Calculated properties

compound  space group  system  measured  theory  remark  result
ordered W$_{0.5}$Mo$_{0.5}$S$_2$  #8  2D sheet, thickness of 2 layers  W0.5Mo0.5S2 (alloy, P63/mmc): band gap = 2.2 eV (1 layer, 300 K, scanning tunnelling spectroscopy)  HSE06@PBE  -  calculated band gap 1.79 eV
elemental silicon  -  -  a = 5.43 Å (298 K), density = 2.33 g/cm³ (cubic, 298 K)  DFT-PBE  -  lattice constant a 5.468 Å; density 2.282 g/cm³; mean distance to the nearest neighbour 2.368 Å; shortest distance between two atoms other than H 2.368 Å
Ti2TaVGe4Si4  C222  -  -  PET-OMat-S (machine-learned potential)  -  shear modulus (Hill average) 100.8 GPa; Young's modulus (Hill average) 244.5 GPa; highest zone-centre vibration of the computed cell 358.0 cm⁻¹; energy of mixing from TiTaGe2Si2 and TiVGe2Si2 in the F222 structure 1.201 meV/atom; Poisson's ratio (Hill average) 0.213; longitudinal speed of sound in a polycrystal 6.388 km/s
(001)-oriented orthorhombic perovskite magnesium metagermanate surface  -  7.4 Å thick film  -  WC  -  electron affinity 4.81 eV
(0001)-oriented alpha-quartz silicon(IV) oxide surface  #154  5.5 Å thick film  SiO2 (quartz, P3121): mean surface energy = 0.78 J/m² (powder)  DFT-PBEsol  doubtful: it includes the strain energy of another functional's geometry  surface energy 2.34 J/m2
Ti$_2$Si$_3$C$_5$  #160  -  -  PET-MAD-S 1.6+D3(BJ) (machine-learned potential)  -  energy of formation -0.25 eV/atom
GaNi$_2$As  #31  -  -  PET-OMat-S (machine-learned potential)  -  volume 13.7 Å³/atom
SnGeSb4Te8  Cm  sheet, 2 layers  -  rVV10  -  cleavage energy 0.48 J/m2
WMoSTe3  P3m1  neutral W interstitial, 24-atom cell, from the pure elements  -  DFT-PBE  doubtful: it includes the strain energy of another functional's geometry  defect formation energy 4.67 eV
Ga4AlP5  R3m  Sn substituting for Ga (site 4 of 4), 25% Sn  -  DFT (LDA)  doubtful  net spin moment of the cell 0.000 μB; largest spin moment on one atom 0.000 μB
(11$\bar{2}$0)-oriented C$_2$Si surface  #156  4.4 Å thick film  -  DFT-PBE  -  work function 4.94 eV
Sn$_4$KP$_3$O$_{12}$  #161  -  -  LAK  doubtful: the result may have an error that comes from the set-up or the analysis  mean electron mass 1.30 m_e